## YAgSe<sub>2</sub> (space group P3m1)
DFT-HSE06 results
net magnetization: 0.00 μB per atom

## Na<sub>3</sub>N (sodium nitride) (space group P4/nmm)
r2SCAN+rVV10 results
D<sub>calc</sub>: 1.23 g/cm³
energy relative to competing phases: 32 meV/atom
cohesive energy: 2.09 eV/atom
density of states at the Fermi energy: 0.49 per eV per atom

## PtIn<sub>2</sub> (space group Fm-3m)
r2SCAN, for the best-conducting or the mean polarisation results
remark: above a zero of ε1 at 2.61 eV that is too damped to count
energy of the first plasmon for the polarisation of highest conductivity or averaged over polarisations: 12.91 eV

## TaOCl<sub>2</sub> (tantalum oxide dichloride) (space group C2/m)
HSE06+D3 results
static k value: 23.8

## monoclinic As2Se3 (space group P21/c)
r2SCAN+rVV10 results
static k value: 11.5
measured: As2Se3 (amorphous): static permittivity = 8.87 (298 K, at wavelength 10^8 um (about 3 MHz))

## Tl2Bi2SnO6 (space group P-3)
DFT-HSE06 results
theoretical band-gap energy: 2.27 eV

## CsYCdSe<sub>3</sub> (space group Cmcm)
DFT-r2SCAN results
heat of formation: -1.61 eV/atom

## Zn<sub>2</sub>Al<sub>2</sub>SbN<sub>5</sub> (space group C2)
DFT-r2SCAN results
theoretical direct band gap: 1.79 eV

## Cs<sub>3</sub>AsO<sub>4</sub> (cesium orthoarsenate) (space group Imm2)
r2SCAN, of the electrons alone, at long wavelengths results
RI: 1.664
linear birefringence: 0.019

## KLu<sub>2</sub>Au<sub>3</sub> (space group P4/mmm)
DFT-PBEsol results
line resistivity at 8 nm linewidth and 300 K (square cross-section): 35.9 micro-ohm cm

## Rb2Li2HfSe4 (space group C2/m)
Boltzmann equation in r2SCAN results
mean phonon thermal conductivity at room temperature calculated with the r2SCAN functional: 1.6 W m⁻¹ K⁻¹

## Be(BF<sub>4</sub>)F (space group Cc), gap: HSE06, wavelength: 150, thickness: 500
r2SCAN+rVV10 with independent particles and HSE06's gap results
variation of the optical absorption onset with polarisation: 0.12 eV
absorption coefficient at 150 nm: 0.00 per μm
high-frequency dielectric constant ε<sub>∞</sub> in the independent-particle approximation: 1.76
Abbe number V<sub>d</sub>: 162.1

## Ba<sub>2</sub>Sr<sub>2</sub>Tl (space group I4/mmm)
DFT-r2SCAN results
width of the photon-energy interval showing hyperbolic behaviour: 0.00 eV
chroma: 8
L*: 79
a* (redness/greenness): 5
CIE b*: 7
minimum principal-axis plasma energy ħω_p,min: 1.84 eV

## Lu2PbC (space group P63/mmc)
DFT-r2SCAN results
r2SCAN electron-phonon resistivity at room temperature in the lowest-resistivity direction: 27.17 micro-ohm cm

## Cs<sub>3</sub>PdC<sub>2</sub> (space group P6<sub>3</sub>22)
DFT-r2SCAN results
D<sub>calc</sub>: 3.82 g/cm³
cohesive energy: 3.56 eV/atom
density of states at the Fermi energy: 0.204 per eV per atom

## (NO<sub>2</sub>F)(ClF<sub>5</sub>) (space group Cmc2<sub>1</sub>)
r2SCAN+rVV10 results
heat of formation: -0.64 eV/atom

## NaMgSb (space group Pnma)
r2SCAN+rVV10 results
electron density-of-states effective mass: 1.45 m_0
smallest principal value of the conduction-band effective mass tensor: 0.40 m_0
largest principal value of the conduction-band effective mass tensor: 0.70 m_0
energy separation to the next conduction band at the CBM: 0.73 eV
DOS effective mass m<sub>d</sub>* for holes: 1.15 m_0
smallest principal effective mass of holes: 0.28 m_0

## AgZr2N2I2 (space group R-3m)
r2SCAN+rVV10 results
D<sub>calc</sub>: 6.76 g/cm³
cohesive energy: 5.10 eV/atom
density of states at the Fermi energy: 0.493 per eV per atom

## BaSm<sub>2</sub>NiO<sub>5</sub> (space group Immm)
r2SCAN+U results
remark: 4f moments left out
net magnetization: 0.00 μB per atom

## ordered W<sub>0.75</sub>Mo<sub>0.25</sub>Te<sub>2</sub> (space group P-6m2)
r2SCAN+D4 results
atomic volume: 25.9 Å³ per atom

## Hg<sub>3</sub>(AsO<sub>4</sub>)<sub>2</sub> (mercury(II) arsenate) (space group P2<sub>1</sub>/c)
r2SCAN+rVV10 results
atomic volume: 14.4 Å³ per atom
measured: volume = 14.58 Å³/atom (298 K, diffraction)

## HgCdTi2O6 (space group Pmn21)
DFT-HSE06 results
theoretical band-gap energy: 3.11 eV

## Lu<sub>2</sub>NiPd (space group Fm-3m)
anisotropic Eliashberg theory in PBEsol results
superconducting transition temperature from anisotropic Eliashberg theory: 0.0 K

## Sr<sub>2</sub>Pt (space group R-3m), wavelength: 633, thickness: 10
DFT-PBEsol results
chroma: 17
flat-surface solar absorptance: 51 %
daylight transmission through a film of thickness 10 nm: 56 %
width of the photon-energy interval showing hyperbolic behaviour: 0.00 eV